First-principles data

DFT-HSE06 gives Sr3Al2P4 (C2/c, monoclinic) an atomic volume of 25 Å³/atom.
Experiment gives MnCoSi (Pnma) a volume of 12.27 Å³/atom (diffraction). DFT-r2SCAN predicts that MnCoSi (P4/nmm, tetragonal) has an atomic volume of 13 Å³/atom.
r2SCAN+rVV10 gives K4WO4Te (Pm, monoclinic) an atomic volume of 25 Å³/atom.
DFT-r2SCAN gives CrMn (P4/nmm, tetragonal) an atomic volume of 14 Å³/atom.
As measured, RbBiF6 (R-3) has a volume of 16.93 Å³/atom (diffraction). PBE0 gives rubidium hexafluorobismuthate (R-3, rhombohedral) an atomic volume of 18 Å³/atom.
DFT-r2SCAN predicts that NaAl3V2O9 (P-3, trigonal) has an atomic volume of 10 Å³/atom.
DFT-r2SCAN predicts that B3AsS2 (R3m, rhombohedral) has an atomic volume of 14 Å³/atom.
DFT-r2SCAN predicts that Li2CdSi (P6_3/mmc, hexagonal) has an atomic volume of 18 Å³/atom.
r2SCAN+D4 gives LaAcMo2N6 (Pmc2_1, orthorhombic) an atomic volume of 13 Å³/atom.
DFT-r2SCAN predicts that copper(I) borate (R32, rhombohedral) has an atomic volume of 10 Å³/atom.
DFT-r2SCAN gives Ho3Hg (Pmc21) an atomic volume of 28 Å³/atom.
DFT-HSE06 gives lithium potassium tungstate (P6_3, hexagonal) an atomic volume of 18 Å³/atom.
r2SCAN+rVV10 predicts that HgAl2Te4 (Cmce, orthorhombic) has an atomic volume of 34 Å³/atom.
r2SCAN+U gives WMoF6 (R-3, rhombohedral) an atomic volume of 14 Å³/atom.
DFT-r2SCAN predicts that Rb3Fe4F13 (I4/mmm, tetragonal) has an atomic volume of 14 Å³/atom.
DFT-r2SCAN predicts that NiZrF6 (R-3) has an atomic volume of 14 Å³/atom.
DFT-HSE06 gives CuZnBS3 (C222_1, orthorhombic) an atomic volume of 16 Å³/atom.
r2SCAN+U gives Mn3F8 (C2/m, monoclinic) an atomic volume of 13 Å³/atom.
DFT-r2SCAN gives Ca2ScAlO5 (Ima2, orthorhombic) an atomic volume of 13 Å³/atom.
r2SCAN+rVV10 predicts that ScSiTe3 (R-3, rhombohedral) has an atomic volume of 31 Å³/atom.
DFT-r2SCAN predicts that TiCuAl (Amm2, orthorhombic) (without spin polarization) has an atomic volume of 14 Å³/atom.
Measurements on Rb2AgTaS4 (Fddd) find a volume of 29.64 Å³/atom (diffraction). HSEsol gives Rb2AgTaS4 (Fddd, orthorhombic) an atomic volume of 29 Å³/atom.
DFT-PBE predicts that K4CaSb2 (P-4m2) has an atomic volume of 38 Å³/atom.
As measured, TiPd (Pm-3m) has a volume of 16.08 Å³/atom (diffraction). DFT-PBE predicts that B2 TiPd (Pm-3m, cubic) has an atomic volume of 16 Å³/atom.
DFT-r2SCAN predicts that BaMgCu2P2 (P-3m1, trigonal) has an atomic volume of 19 Å³/atom.
r2SCAN+rVV10 gives K4PdP2Cl2 (Ima2, orthorhombic) an atomic volume of 29 Å³/atom.
DFT-PBE gives Hf2ReRu3Si2 (Pn-3m, cubic) an atomic volume of 15 Å³/atom.
DFT-r2SCAN predicts that AgInOCl2 (Pmmn, orthorhombic) has an atomic volume of 21 Å³/atom.
DFT-HSE06 predicts that In2ThF6 (P1, triclinic) has an atomic volume of 20 Å³/atom.
DFT-r2SCAN predicts that Ac2Cu2O5 (P4_2/mmc, tetragonal) has an atomic volume of 14 Å³/atom.
r2SCAN+rVV10 gives half-Heusler NaZnAs an atomic volume of 20 Å³/atom.
DFT-r2SCAN gives Cs3Cr3Bi7As2 (Cm) an atomic volume of 37 Å³/atom.